Computed values

DFT-PBEsol run on delafossite YCuO2 (space group R-3m), (0001) biaxial strain, ε = +2% finished: electron band mass = 0.65 mₑ
DFT-HSE06 run on Np (space group P4/nmm), +2% biaxial strain in the (001) plane finished: DOS within ~0.2 eV of E_F = 1.228 states/eV per atom, mean Fermi speed = 2.927 10⁵ m/s, E(ε) − E(0) = 29.84 meV per atom, mean in-plane normal stress in the tension-positive convention = 12.54 GPa
r2SCAN-L run on VAu4 (space group C2/m), (100) biaxial strain, ε = +3% finished: DOS within ~0.4 eV of E_F = 0.627 states/eV per atom, maximum atom-resolved spin moment = 2.266 μB; vs experiment: unstrained VAu4 (I4/m): ordered moment 1 μB (for V, pulsed-field magnetization)
DFT-HSE06 run on RuIr4Ni5 (space group P3m1) finished: DOS within ~0.2 eV of E_F = 0.437 states/eV per atom, spin polarization near the Fermi level = -6.61 %, maximum atom-resolved spin moment = 1.243 μB